First-principles data

When PtS in P4$_{2}$/mmc is calculated with M08-HX, the calculated direct band gap is 4.662 eV. Measurements on PtS (P42/mmc) find an optical gap of 1.4 eV (at an unstated temperature, by diffuse reflectance).
We ran HSE06 on Zn3Se2Te in Imm2 (-3% biaxial strain in the (001) plane) and found that its calculated bandgap is 2.03 eV.
We ran SOGGA on ordered Cd$_{0.4}$Zn$_{0.6}$ in P$\bar{3}$m1 and found that its atomic volume is 18.5 Å³/atom.
When AuRb$_{2}$Br in Fm$\bar{3}$m is calculated with r²SCAN, the second-order elastic constant C$_{44}$ is 8.33 GPa, the VRH Poisson's ratio is 0.248, the polycrystalline longitudinal elastic wave velocity v$_{l}$ is 2.349 km s⁻¹, the polycrystalline shear wave velocity is 1.359 km s⁻¹ and the elastic Debye temperature θ$_{D}$ is 136.9 K.
When Ga$_{2}$SbBi in I$\bar{4}$2d is calculated with r²SCAN, the atomic volume is 30.4 Å³/atom.
We ran LDA on GaInBa$_{6}$O$_{10}$ in I$\bar{4}$2m ((001) plane strained biaxially by +3%) and found that its electronic density of states near the Fermi level (within about 0.4 eV) is 1.129 states/eV per atom.
When Ag$_{2}$NaKSe$_{2}$ in P$\bar{3}$m1 is calculated with PBEsol, the bulk modulus is 34 GPa.
When Ca2MgNP in P4/mmm is calculated with optPBE-vdW, the E$_{f}$ is -1.07 eV per atom.